First-principles data

| compound | space group | case | method | volume [Å³ per atom] | measured |
|---|---|---|---|---|---|
| Bi2Mg2Ba | P-3m1 | - | DFT (PBEsol) | 33 | volume = 33.63 Å³/atom (diffraction) |
| TlBiS2 (thallium bismuth sulfide) | R-3m | at 4 GPa | DFT-LDA | 24 | TlBiS2 (R-3m) at ambient pressure: volume = 26.59 Å³/atom (295 K, diffraction) |
| inverse perovskite lithium barium fluoride | - | - | PET-MAD-S 1.6 (machine-learned potential) | 13 | - |
| purple plague (AuAl2) | Fm-3m | +2% biaxial strain in the (001) plane | r2SCAN meta-GGA | 18 | unstrained AuAl2 (Fm-3m): volume = 18.00 Å³/atom (diffraction) |
| GaAs (gallium(III) arsenide) | - | - | bond-order (force field) | 23 | volume = 22.59 Å³/atom (diffraction) |
| TaRuCN | P3m1 | - | DFT (PBEsol) | 10 | - |
| AlBNP | P3m1 | - | DFT (PBE) | 12 | - |
| TiHf2C2N | P-3m1 | - | PET-OMAD-S (machine-learned potential) | 11 | - |
| TiVSi4 | F222 | - | r2SCAN meta-GGA | 13 | - |
| Pt5AlP | P4/mmm | - | DFT-LDA | 14 | - |
| TiO (titanium monoxide) | P63/mmc | - | GFN1-xTB (tight binding) | 11 | TiO (Fm-3m): volume = 9.89 Å³/atom (diffraction) |
| tetragonal chromium monoboride | - | - | DFT (PBE) | 8 | CrB (Cmcm): volume = 8.50 Å³/atom (diffraction) |
| B2 MgAg | Pm-3m | - | DFT (PBE) | 19 | volume = 17.64 Å³/atom (diffraction) |
| Ti3CdC | Pm-3m | - | DFT (PBE) | 15 | - |
| Ga2AlP2Sb | Cm | - | PET-OMat-S+D3(BJ) (machine-learned potential) | 23 | - |
| NaNCSe | R3m | - | DFT (PBEsol) | 22 | - |